Computed values

Mg4VN4 (#215) (-1.2% (110) biaxial strain) was studied in PBEsol, where its V/N equals 11.9 A^3/atom. Within GFN1-xTB (tight binding), ordered Ga0.75Al0.25P0.75As0.25 (#8) is found to have a V/N of 22.4 A^3/atom. In2GaPAs2 (#71) (at a pressure of 4 GPa) was studied in PBEsol, where its V/N equals 19.7 A^3/atom. Within MACE-MPA-0 (machine-learned potential), CaMgCuO3 (#44) (at a pressure of 8 GPa) is found to have a V/N of 10.9 A^3/atom. Within PBEsol, HfNi4Sn (#216) is found to have a V/N of 13.2 A^3/atom. Within PBE, Ir2GaSb (#187) is found to have a V/N of 18.4 A^3/atom. As measured, Ca3PbO (Pm-3m) has a volume of 22.77 Å³/atom (diffraction). cubic antiperovskite Ca3PbO was studied in WC, where its V/N equals 22.2 A^3/atom. ordered In0.5Al0.5P0.5As0.5 (#6) was studied in LDA, where its V/N equals 23.6 A^3/atom. CaMg (R-3m) (C2/m order) was studied in MEAM (force field), where its V/N equals 31.9 A^3/atom. Within RPBE, WAg (#65) is found to have a V/N of 17.2 A^3/atom. Within BLYP, Si7C3 (#160) (+1.5% (0001) biaxial strain) is found to have a V/N of 15.1 A^3/atom. Within PBE+U, KMnZr2F11 (P-1) is found to have a V/N of 16.0 A^3/atom. Within r2SCAN, YSc4InN6 (#38) (-1.2% (001) biaxial strain) is found to have a V/N of 14.2 A^3/atom. Within r2SCAN, ordered In0.5Ga0.5Se0.5Te0.5 (#69) (+0.75% (001) biaxial strain) is found to have a V/N of 29.0 A^3/atom. Within PBE+U, CsCr3TaO9 (#31) is found to have a V/N of 13.2 A^3/atom. Within PBE, chalcopyrite magnesium silicon nitride is found to have a V/N of 10.8 A^3/atom. In experiments on unstrained GaN (P63mc), the volume is 11.52 Å³/atom (diffraction). rock salt gallium(III) nitride (#225) (-1.5% (001) biaxial strain) was studied in PBE, where its V/N equals 9.6 A^3/atom. Within r2SCAN+rVV10, InB5N3P3 (#38) is found to have a V/N of 13.5 A^3/atom. Within optB88-vdW, NbMo2 (#139) is found to have a V/N of 16.5 A^3/atom. Within PET-OMat-S (machine-learned potential), Nb2W2Mo (I4/mmm) (+1.5% biaxial strain in the (001) plane) is found to have a V/N of 17.1 A^3/atom. Within CHGNet 0.3.0+D3(BJ) (machine-learned potential), InAlP2 (P-4m2) is found to have a V/N of 22.2 A^3/atom. Within LDA, MnFe2Ni3 (P4/mmm) (-1.6% biaxial strain in the (001) plane) is found to have a V/N of 10.0 A^3/atom. YInAl2N4 (#12) was studied in LDA, where its V/N equals 10.7 A^3/atom. Within GFN1-xTB (tight binding), GeC (P3m1) (-4.5% biaxial strain in the (0001) plane) is found to have a V/N of 11.6 A^3/atom.